C2N2Se3 [Pnma] was studied in LDA, where its hole mass (harmonic mean over directions) equals 0.879 m_e.

Within AM05, Sr2FeWSe6 [Fm-3m] is found to have a magnetic moment of 0.4 μB/atom.

Within PBEsol, AlSe [Fm-3m, cubic] is found to have a density of states within about 0.2 eV of the Fermi level of 0.451 states/eV per atom and a mean Fermi velocity of 8.613 10⁵ m/s.

Within HSE06+D3, C16H8N2 [P-1, triclinic] (at 4 gigapascals) is found to have a lattice constant a of 3.502 Å, a lattice constant b of 7.927 Å, a lattice constant c of 8.682 Å, a density of 1.679 g/cm³, a mean distance to the nearest neighbour of 1.165 Å and a shortest distance from N to its first shell of neighbours of 1.155 Å. Experimentally, C16H8N2 (P-1) has a = 3.798, b = 8.391, c = 9.099 Å (103 K, X-ray diffraction, on the paper's own axes).

Within r2SCAN, ordered In0.75Ga0.25Sb [I-42m, tetragonal] (+2% [110] uniaxial strain) is found to have a mean transverse strain of -0.496 %.

Within MACE-MPA-0 (machine-learned potential), inverse spinel Mg2TiO4 [Imma, orthorhombic] (+3% (010) biaxial strain) is found to have an energy relative to the unstrained cell of 18.11 meV/atom and a mean in-plane stress, positive in tension of 8.412 GPa.

Within SevenNet-l3i5 (machine-learned potential), Ti3AlC [Pm-3m] is found to have a formation energy of -0.7 eV/atom.

TiV3Mn4 [Fmmm, orthorhombic] was studied in MS-B86bl, where its calculated band gap equals 0.0 eV.

C20H12I2N4O4 [Cc, monoclinic] was studied in HSE06+D3(BJ) (remark: doubtful: the cell isn't fully relaxed), where its electron effective mass equals 8.46 m_e.

Within PBEsol, CsBiSSe [R3m, rhombohedral] is found to have a static dielectric constant of 34.

Within HSE06, Al3B2As5 [Imm2, orthorhombic] is found to have a formation energy of -0.3 eV/atom.

LaHfNO2 [Pmma, orthorhombic] (at 7.5 gigapascals) was studied in rev-vdW-DF2, where its calculated smallest direct gap equals 1.199 eV. When LaHfNO2 (Pnma) at ambient pressure is measured, the band gap is 3.35 eV.